Within PBEsol, LiAg2NbSe4 [P-42m] is found to have a length of lattice vector a of 6.010 Å, a unit cell dimension c of 6.296 Å, a theoretical density of 4.611 g/cm³ and a mean nearest-neighbor separation of 2.499 Å.
Within PBEsol, MoCu [Pnma] is found to have a formation energy of 0.24 eV per atom.
Within LDA, Ru2Al3 [I4/mmm] (pressure: 7.5 GPa) is found to have an average DOS within approximately ±0.2 eV of the Fermi level of 0.257 states/eV per atom.
HfZr2VN4 [C2] (spins alternating (110) planes) was studied in HSE06, where its average DOS within approximately ±0.4 eV of the Fermi level equals 0.214 states/eV per atom, its maximum local spin moment equals 2.157 Bohr magnetons and its energy difference E − E_FM (reference initialized as FM) equals -32.63 meV per V atom.
Within EAM (force field), WMo2 [P-1] is found to have an atomic volume of 15.8 Å3/atom.
HgZn4SSe4 [I-4m2] was studied in r²SCAN, where its formation energy equals -0.73 eV per atom.
LuI3 [P63/m] (+1.8% shear strain between [0001] and [11-20]) was studied in rev-vdW-DF2 (remark: doubtful: the differences between the cells may be largely numerical noise or rounding), where its average electron effective mass equals 0.75 m0.
Within PBEsol, La2Mn3ZnSn4 [P-4m2] (remark: not the ground state) is found to have an atomic volume of 22.3 Å3/atom.
C8H7ClO2Ru [P-1] (biaxially strained by +2% in the (001) plane) was studied in B1WC, where its calculated direct gap E_g,dir equals 3.991 eV.
Within PBEsol, VPd3 [Pm-3m] (AFM ↑↑↓↓) is found to have an average DOS within approximately ±0.4 eV of the Fermi level of 1.211 states/eV per atom, a maximum local spin moment of 1.165 Bohr magnetons and an E − E(FM start) of 88.93 meV per V atom.
Ta7Ir [Im-3m] was studied in HSE06, where its calculated band-gap energy equals 0.00 eV.
MnCoPtNi [Pmmm] was studied in PBEsol (remark: doubtful), where its average DOS within approximately ±0.2 eV of the Fermi level equals 1.333 states/eV per atom, its mean carrier speed at the Fermi energy equals 2.409 10⁵ m/s and its degree of spin polarisation around E_F equals 15.42 %.
MgPtF6 [P-31c] was studied in HSE06, where its calculated band-gap energy equals 4.62 eV.
Within SevenNet-0 (machine-learned potential), LiOsBi2O6 [R3] is found to have a wavenumber of the lowest-lying optical phonon at the Brillouin zone centre (negative if imaginary) of 68.48 1/cm.
Within PET-MAD-S 1.6 (machine-learned potential), InAl5P2Bi4 [Cm] is found to have a wavenumber of the lowest-lying optical phonon at the Brillouin zone centre (negative if imaginary) of 29.25 1/cm.
Sr2SiO4 [I4/mmm] was studied in rigid-ion Morse (force field), where its wavenumber of the lowest-lying optical phonon at the Brillouin zone centre (negative if imaginary) equals 130.2 1/cm.
Within HSE06, SrTlO6I [P312] (-3% uniaxial strain along [1-100], other dimensions held) is found to have a calculated direct gap E_g,dir of 3.623 eV, an E(ε) − E(0) of 8.637 meV atom⁻¹ and a uniaxial stress (+ tensile, − compressive) of -5.764 GPa.
Within r2SCAN+D3(BJ), HfZrTiTe6 [Cm] is found to have a theoretical density of 6.763 g/cm³, a mean nearest-neighbor separation of 2.827 Å, a length of lattice vector a of 15.02 Å, a unit-cell parameter b of 3.907 Å, a unit cell dimension c of 9.517 Å and an angle β between the conventional lattice vectors a and c of 107.8 °.
Within r2SCAN+D3(BJ), C5H5NO3 [Pnma] is found to have a longest center-to-vertex distance in the C coordination polyhedron of 1.471 Å.
Ag2CO3 [P21/m] was studied in BEEF-vdW, where its calculated direct gap E_g,dir equals 1.308 eV.
Within r²SCAN, RuCo5Al4 [P4/mmm] (at 5 GPa) (remark: doubtful) is found to have a reflectance at 589 nm of 53.26 %, a refractive index n (λ = 589 nm) of 3.318, an extinction coefficient k at 589 nm of 3.123, a refractive index n (λ = 193 nm) of 1.912 and an extinction coefficient k at 193 nm of 2.012.
LaNiSn2 [Cmcm] (biaxially strained by -0.8% in the (001) plane) was studied in r²SCAN, where its average DOS within approximately ±0.2 eV of the Fermi level equals 0.451 states/eV per atom, its E(ε) − E(0) equals 1.463 meV atom⁻¹ and its direction-averaged in-plane stress σ_ip (positive for tension) equals -1.192 GPa.
Within MS2, YbPd3B2 [P6/mmm] (remark: doubtful: it includes the strain energy of another functional's geometry) is found to have a formation energy of -0.43 eV per atom.
Within HSE06, TiFe3Tl2 [P4/mmm] (remark: doubtful) is found to have a net spin moment of 1.18 Bohr magnetons per atom.
dolomite CaMgC2O6 [R-3] (under uniaxial strain of +0.8% in the [11-20] direction) was studied in DD-r2SCANH, where its calculated direct gap E_g,dir equals 10.29 eV.
CdGa7 [Fm-3m] was studied in MACE-MPA-0 (machine-learned potential), where its arithmetic mean of the Voigt and Reuss shear moduli equals 2.09 GPa, its Hill-averaged Young's modulus equals 6.17 GPa, its stiffness matrix element C11 equals 46.55 GPa, its stiffness matrix element C12 equals 44.78 GPa, its stiffness matrix element C44 equals 3.66 GPa and its Poisson's ratio from the Hill-averaged bulk and shear moduli equals 0.477.
Fe7Pd [Pmmm] was studied in MACE-MPA-0 (machine-learned potential), where its incompressibility equals 182 GPa.
Measurements on AlAs (F-43m) find a longitudinal speed of sound of 5.7 km/s (approximate, derived from GaAs/AlAs superlattice line frequencies with elastic model, along growth axis, Raman folded acoustic phonons). Measurements on AlAs (sphalerite, F-43m) find a Debye temperature of 417 K. Measurements on AlAs (zincblende, F-43m) find a Poisson's ratio of 0.26. NiAs-type AlAs [P63/mmc] was studied in MACE-MPA-0 (machine-learned potential), where its stiffness matrix element C44 equals 36.91 GPa, its Poisson's ratio from the Hill-averaged bulk and shear moduli equals 0.313, its longitudinal sound speed in the polycrystalline material equals 5.290 km s⁻¹, its aggregate shear-wave velocity V_S equals 2.762 km s⁻¹ and its θ_D from elastic constants equals 347.5 K.
CaLaGdCu6 [P-6m2] was studied in PBEsol, where its atomic volume equals 18.8 Å3/atom.
Within PBEsol, Mg2ZrTiO6 [R3] (biaxially strained by +2% in the (11-20) plane) is found to have an optical absorption threshold at 10 per micron of 3.744 eV, a reflectance at 589 nm of 16.35 %, a refractive index n (λ = 589 nm) of 2.358, an extinction coefficient k at 589 nm of 0.000, a refractive index n (λ = 193 nm) of 2.185 and an extinction coefficient k at 193 nm of 1.213.
MgAu2F12 [P-4m2] (at 2 GPa) was studied in B3LYP, where its calculated direct gap E_g,dir equals 3.491 eV.
In experiments on unstrained KSrCO3F (P-6m2), the optical gap is 6.36 eV (single crystal, UV transmission cut-off wavelength). Within PBEsol, KSrCO3F [P-6m2] (biaxially strained by -1% in the (0001) plane) is found to have a calculated band-gap energy of 4.19 eV.